Simulation summary

When Ni2Cu3Al5 in Cm is calculated with PET-OMat-S (machine-learned potential), the lowest optical phonon at the zone centre (negative if imaginary) is 106.2 cm⁻¹.

When a neutral Ga interstitial (Ga_{i}) in InGa3As2Sb2 in Pm (32-atom cell) is calculated with GGA-PBE, the density of states within about 0.4 eV of the Fermi level is 0.115 states/eV per atom.

We ran GGA-PBEsol on a neutral Se interstitial (Se_{i}) in Cd2Zn2S3Se in Pm (32-atom cell, from the pure elements) and found that its formation energy is 1.60 eV.

We ran r2SCAN+D3(BJ) on a 2D sheet of WSSe in P-3m1 (2 layers) and found that its cleavage energy is 0.49 J/m2.

When the (100) surface of Li3SbO4 in I4/mmm (6.2 Å film) is calculated with GGA-PBEsol, the surface energy is 0.71 J/m2.

We ran PBE+rVV10L on a neutral Se-on-S antisite in TaMoS2Se2 in P-6m2 (24-atom cell) (remark: doubtful) and found that its density of states within about 0.4 eV of the Fermi level is 0.382 states/eV per atom.

When the (11-20) surface of RuCoCu2 in P3m1 (6.4 Å film) is calculated with GGA-PBEsol, the density of states within about 0.2 eV of the Fermi level is 0.960 states/eV per atom, the spin polarisation near the Fermi level is -15.65 % and the largest spin moment on one atom is 1.738 μB.

We ran DFT-LDA on SnWO5 in Pmc2_1 (remark: doubtful: it includes the strain energy of another functional's geometry) and found that its formation energy is -1.97 eV/atom.

When the (001) surface of bridgmanite (MgSiO3) in Pnma (4.7 Å film) is calculated with rigid-ion Morse (force field), the surface energy is 1.76 J/m2.

When a neutral missing Se atom (V_{Se}) in BiCuSeO in P4/nmm (32-atom cell, from the pure elements) is calculated with WC (remark: doubtful: it includes the strain energy of another functional's geometry), the formation energy is 2.66 eV.

When the (11-20) surface of NiAs-type MnSb in P6_3/mmc (6.1 Å film) is calculated with GGA-PBE, the magnetic moment is 1.74 μB/atom.

We ran GGA-PBEsol on Sb on the As site (Sb_{As}) in pyrite-type PdAs2 (1 in 16) and found that its density of states within about 0.4 eV of the Fermi level is 0.288 states/eV per atom.

When the (010) surface of WGeSi in Cmmm (12.0 Å film) is calculated with revPBE, the work function is 4.27 eV.

In experiments on TaSi2 (P6422), the band gap is 0 eV (a metal, no gap). When TaSi2 in I4/mmm is calculated with BLYP, the calculated band gap is 0.00 eV.

Experiment gives BaO (Fm-3m) an ionisation energy of 5 eV (photoemission threshold). When the (001) surface of B1 BaO (5.5 Å film) is calculated with SCAN, the ionization potential is 3.06 eV.

We ran SevenNet-l3i5 (machine-learned potential) on HfTiSi4 in F222 and found that its volume is 15.1 Å³/atom.

When Ta5VN6 in P-6 is calculated with GGA-PBEsol, the density of states within about 0.4 eV of the Fermi level is 0.182 states/eV per atom.

We ran GGA-PBEsol on the (001) surface of rock-salt RbBr (10.2 Å film) and found that its mean distance to the nearest neighbour is 3.403 Å, its distance between the film's outermost nuclei is 6.842 Å and its shortest distance between two atoms is 3.386 Å.

We ran GGA-PBEsol on Si3Sn2C in P321 and found that its volume is 19.9 Å³/atom.

When the (11-20) surface of SnGe2SeTe2 in P3m1 (8.3 Å film) is calculated with GGA-PBEsol, the mean distance to the nearest neighbour is 2.708 Å, the distance between the film's outermost nuclei is 6.530 Å and the shortest distance between two atoms is 2.590 Å.

When a sheet of Bi2Sb2SeSTe4 in Cm (1 layer) is calculated with DFT-LDA (remark: doubtful), the electron affinity is 5.10 eV.

We ran r²SCAN on the (110) surface of half-Heusler LuNiSb in F-43m (10.9 Å film) and found that its work function is 3.71 eV.

We ran MS2 on the (001) surface of Ga2PAs in C2/m (13.4 Å film) (remark: doubtful: it includes the strain energy of another functional's geometry) and found that its surface energy is 1.01 J/m2.

When a 2D sheet of Sn4Se3S5 is calculated with PBE0@PBE, the calculated band gap is 2.40 eV.